DFT results

monoclinic GaAlN2 (#8), neutral Al vacancy defect (site 1 of 2), under -3.6% of biaxial strain in the (100) plane ({0001} on the underlying hexagonal axes), 32-atom cell by HSE06 (remark: doubtful: the moment doesn't fit the electron count, so bands are partly filled on this k-mesh) => calculated largest E_g near the Fermi energy 1.343 eV, calculated HOMO-LUMO energy gap ΔE_HL 0.000 eV, net spin magnetisation per cell 2 μB, maximum atom-resolved spin moment 0.573 μB
monoclinic CdHgS2 (#8) by r2SCAN => calculated largest E_g near the Fermi energy 0.527 eV, calculated HOMO-LUMO energy gap ΔE_HL 0.527 eV
M'-yttrium orthotantalate, Zr replacing Ta, 1 in 4 by PBEsol => calculated largest E_g near the Fermi energy 3.935 eV, calculated HOMO-LUMO energy gap ΔE_HL 0.000 eV; vs observed: YTaO4 (P2/c): optical gap 5.1 eV (at an unstated temperature, from absorption and luminescence, on a powder)
orthorhombic MgZnO2 (#38), neutral O interstitial, under -0.5% of biaxial strain in the (10-10) plane, 32-atom cell by HSE06@PBE => calculated largest E_g near the Fermi energy 3.241 eV, calculated HOMO-LUMO energy gap ΔE_HL 3.241 eV; vs observed: Mg0.5Zn0.5O (alloy): band gap 4.5 eV (film)
tetragonal ZnAlGaSe4 (#82), In replacing Ga, 1 in 5 by HSE06@PBE => calculated largest E_g near the Fermi energy 2.789 eV, calculated HOMO-LUMO energy gap ΔE_HL 2.789 eV
trigonal InGa2Al3N6 (#156) by LDA => calculated largest E_g near the Fermi energy 1.388 eV, calculated HOMO-LUMO energy gap ΔE_HL 1.388 eV
H2CdO2, two-dimensional (2D) nanosheet by TPSS => calculated largest E_g near the Fermi energy 2.489 eV, calculated HOMO-LUMO energy gap ΔE_HL 2.489 eV
tetragonal Mg2ZrO4 (#122), N replacing O, 12.5% N by HSE06@PBE (remark: doubtful) => calculated largest E_g near the Fermi energy 2.553 eV
corundum-type indium sesquioxide (#167) by PBE0 => calculated largest E_g near the Fermi energy 3.421 eV, calculated HOMO-LUMO energy gap ΔE_HL 3.421 eV; vs observed: band gap 3.0 eV (corundum type, approximate)
orthorhombic TiSi3O8 (#65) by r2SCAN => calculated largest E_g near the Fermi energy 2.271 eV, calculated HOMO-LUMO energy gap ΔE_HL 2.271 eV
monoclinic cadmium metastannate (#12) by HSEsol => calculated largest E_g near the Fermi energy 2.191 eV, calculated HOMO-LUMO energy gap ΔE_HL 2.191 eV; vs observed: CdSnO3 (Pnma): optical gap 3.0 eV (at an unstated temperature)
monoclinic Pb2Si3C5 (#5), neutral C vacancy defect (site 2 of 3), 30-atom cell by HSE06@PBE => calculated largest E_g near the Fermi energy 1.012 eV, calculated HOMO-LUMO energy gap ΔE_HL 0.479 eV
monoclinic Cd5ZnSSe5 (#6), Al replacing Cd (site 1 of 5), 20% Al by revPBE+D3(BJ) => calculated largest E_g near the Fermi energy 0.768 eV, calculated HOMO-LUMO energy gap ΔE_HL 0.000 eV
Ga2AlN3 (Cm), C substituting for N (site 3 of 6), 1 in 18 by PBEsol (remark: doubtful: the moment doesn't fit the electron count, so bands are partly filled on this k-mesh) => calculated largest E_g near the Fermi energy 2.141 eV, calculated HOMO-LUMO energy gap ΔE_HL 0.000 eV; vs observed: Ga2AlN3 (alloy, P63mc): band gap 4.09 eV (film, photoluminescence peak)
trigonal GeSi2 (#156) by GFN1-xTB (tight binding) => calculated largest E_g near the Fermi energy 0.377 eV, calculated HOMO-LUMO energy gap ΔE_HL 0.377 eV
elemental silicon, Sn substitutional, 1 in 54 by HSE06@PBE => calculated largest E_g near the Fermi energy 1.201 eV, calculated HOMO-LUMO energy gap ΔE_HL 1.201 eV; vs observed: undoped Si (crystalline, Fd-3m): band gap 1.1 eV